Calculated properties

[PET-OMat-S (machine-learned potential)] tungsten molybdenum carbide WMoC (R3m): bulk elastic modulus = 282 GPa
[PET-OMat-S (machine-learned potential)] titanium vanadium silicide TiVSi4 (Amm2): bulk elastic modulus = 142 GPa
[GFN1-xTB (tight binding)] aluminum gallium arsenide Al5GaAs6 (P31m): bulk elastic modulus = 65 GPa
[r²SCAN] ordered Sn0.5Ge0.5TiO4 (Pmmm): bulk elastic modulus = 229 GPa
[SevenNet-l3i5 (machine-learned potential)] Na3TaSb2O9 (P-3m1): bulk elastic modulus = 171 GPa
[GGA-PBE] MgCdZn2Te4 (Cm): bulk elastic modulus = 39 GPa
[MACE-MPA-0+D3(BJ) (machine-learned potential)] ordered SnS0.75Se1.25 (Cm): bulk elastic modulus = 31 GPa
[PET-OMat-S (machine-learned potential)] ZrNb2Ga9 (C2/m): bulk elastic modulus = 112 GPa
[PET-OMat-S (machine-learned potential)] Co2Ni3Cu2 (R3m): bulk elastic modulus = 183 GPa
[RPBE] sphalerite-type cadmium(II) telluride: bulk elastic modulus = 27 GPa [measured: bulk modulus = 42.4 GPa]
[MACE-MPA-0+D3(BJ) (machine-learned potential)] ordered Li2CdSi0.5Ge0.5O4 (C2): bulk elastic modulus = 80 GPa
[PET-OMat-S (machine-learned potential)] WCrPN (P3m1): bulk elastic modulus = 230 GPa
[MACE-MPA-0 (machine-learned potential)] InGa2Bi3 intermetallic (P3m1): bulk elastic modulus = 37 GPa
[PET-OMat-S (machine-learned potential)] Ge2Sn3SiN8 (Cm): bulk elastic modulus = 181 GPa
[GGA-PBE] scandium indium nitride Sc5InN6 (C2/m): bulk elastic modulus = 191 GPa
[PET-MAD-S 1.6 (machine-learned potential)] ordered Ba0.5Sr0.5Si2 (C222_1): bulk elastic modulus = 56 GPa
[SevenNet-0 (machine-learned potential)] calcium tin tantalum oxide CaSnTa2O7 (Imma): bulk elastic modulus = 146 GPa
[GGA-PBEsol] ordered ZrGe0.5Si1.5N4 (R3m): bulk elastic modulus = 211 GPa
[GGA-PBE] Al6As2PSb3 (Cm): bulk elastic modulus = 58 GPa
[MACE-MPA-0 (machine-learned potential)] MnFeNi intermetallic (I4mm): bulk elastic modulus = 112 GPa
[PET-OMat-S (machine-learned potential)] GaAl5As3P3 (Pmm2): bulk elastic modulus = 73 GPa
[PET-OMat-S+D3(BJ) (machine-learned potential)] Bi2Sb4Se3Te6 (C2/m): bulk elastic modulus = 28 GPa
[MACE-MPA-0 (machine-learned potential)] gadolinium silver sulfide GdAgS2 (R3m): bulk elastic modulus = 37 GPa
[GGA-PBEsol] zinc hafnium oxide Zn2HfO4 (Fd-3m): bulk elastic modulus = 173 GPa
[PET-OMat-S (machine-learned potential)] cadmium manganese oxide CdMnO2 (Cm): bulk elastic modulus = 97 GPa
[DFT-LDA] cadmium tin chloride CdSn2Cl6 (P-31m): bulk elastic modulus = 50 GPa
[MACE-MPA-0+D3(BJ) (machine-learned potential)] ordered ZrSn0.5Ge0.5O4 (I-42m): bulk elastic modulus = 216 GPa
[PET-OMAD-S (machine-learned potential)] TiSn3S4TeSe3 (Cm): bulk elastic modulus = 37 GPa
[PET-OMat-S (machine-learned potential)] B6N3AsP2 (P31m): bulk elastic modulus = 200 GPa
[PET-OMAD-S+D3(BJ) (machine-learned potential)] ordered In0.25Sc0.125Ga0.125Al0.5N (Cm): bulk elastic modulus = 175 GPa
[DFT-LDA] FePtNi2 (Pmmm): bulk elastic modulus = 248 GPa
[PBE+D3(BJ)] Hf2ZrSe3Te3 (P3m1): bulk elastic modulus = 33 GPa